{"formula": "AlNb₁₂Ge₂Te", "sg": "Fm3̄, No. 202", "xc": "DFT-r2SCAN", "ω_log (r2SCAN) [meV]": 17.0, "clean-limit London penetration depth (r2SCAN) [nm]": 100, "clean-limit coherence length (r2SCAN) [nm]": 4, "Fermi-surface variation of the superconducting energy gap Δ calculated with r2SCAN [%]": 24, "r2SCAN product λ⟨ω²⟩ of EPC constant and mean square phonon frequency [meV²]": 574}
{"formula": "Y-Pd-Ga compound YPdGa", "sg": "Pnma, No. 62", "xc": "DFT-r2SCAN", "ρ [g/cm3]": 7.49, "decomposition energy (negative if stable) [meV/atom]": -44, "cohesive energy [eV/atom]": 4.63, "N(E_F) [per eV per atom]": 0.56}
{"formula": "B2 HgLi", "xc": "r²SCAN, for the best-conducting or the mean polarisation", "lowest plasmon excitation energy (polarization-averaged or polarized along the best-conducting direction) [eV]": 5.92}
{"formula": "HgScI5", "sg": "I-4", "xc": "DFT-HSE06", "computed VBM–CBM gap [eV]": 2.1}
{"formula": "SiP₂OF₂", "sg": "P1̄, No. 2", "xc": "r²SCAN+rVV10", "computed Kane energy at the minimum direct band gap [eV]": 0.00}
{"formula": "Sn₄Sb₃ (tin antimonide)", "sg": "Cmmm, No. 65", "xc": "r²SCAN+rVV10", "formation energy per atom [eV/atom]": 0.0}
{"formula": "BaThAlP₃ (barium thorium aluminum phosphide)", "sg": "Cmcm, No. 63", "xc": "r²SCAN+rVV10", "net magnetic moment μ [μ_B/atom]": 0.0}
{"formula": "La₄Nb₃O₁₆As", "sg": "P4̄, No. 81", "xc": "DFT-r2SCAN", "highest zone-centre vibrational wavenumber excluding the longitudinal-optical (LO) shift [cm^-1]": 817, "wavenumber of the most intense Raman band in the 700–1400 cm⁻¹ region [cm^-1]": 817, "dS/dΩ of the strongest Raman line within 700–1400 cm⁻¹ [10⁻⁹ per cm and steradian]": 192.7, "Raman efficiency summed over all non-longitudinal modes between 700 and 1400 cm⁻¹ [10⁻⁹ per cm and steradian]": 294.3, "peak area of the strongest Raman mode in the 700–1400 cm⁻¹ region normalized to the area of the entire spectrum [%]": 19}
{"formula": "Rb₂PtCl₄ (rubidium platinum chloride)", "sg": "P4/mmm, No. 123", "xc": "G₀W₀@r²SCAN (with r²SCAN's spin-orbit coupling added)", "computed minimum direct band gap (G0W0+SOC) [eV]": 4.53, "computed G₀W₀+SOC gap difference E_g(direct) − E_g(fundamental) [eV]": 0.00}
{"formula": "Cu₃Te₂Se", "sg": "Cmcm, No. 63", "xc": "r²SCAN+rVV10", "formation energy per atom [eV/atom]": -0.1}
{"formula": "CsLiO₂ (cesium lithium oxide)", "sg": "Cmcm, No. 63", "xc": "DFT-r2SCAN", "computed Kane energy at the minimum direct band gap [eV]": 0.17}
{"formula": "PbYBiSe₄ (lead yttrium bismuth selenide)", "sg": "P2/m, No. 10", "xc": "DFT-r2SCAN", "volume per atom [Å^3/atom]": 31}
{"formula": "Ti-Ta-Ir-Pt compound TiTaIrPt₅", "sg": "P4/mmm, No. 123", "xc": "DFT-r2SCAN", "formation energy per atom [eV/atom]": -0.8}
{"formula": "Ca-Au-Zn compound CaAuZn", "sg": "Pnma, No. 62", "case": "wavelength: 633, thickness: 10", "xc": "DFT-r2SCAN", "minimum principal-axis plasma energy ħω_p,min [eV]": 4.61, "reflectance (633 nm) [%]": 53, "plasmonic quality factor −ε_1/ε_2 at 633 nm": 0.21, "CIELAB L*": 81, "colour coordinate a*": -3, "b*": -5}
{"formula": "Se", "sg": "Pbca, No. 61", "experimental value": "Se (P21/c): volume = 29.25 Å³/atom (150 K, diffraction)", "xc": "rev-vdW-DF2", "volume per atom [Å^3/atom]": 27}
{"formula": "Li-Pt-Be compound LiPt₂Be", "sg": "P6̄m2, No. 187", "xc": "DFT-r2SCAN", "ρ [g/cm3]": 12.94, "cohesive energy [eV/atom]": 4.77, "N(E_F) [per eV per atom]": 0.358}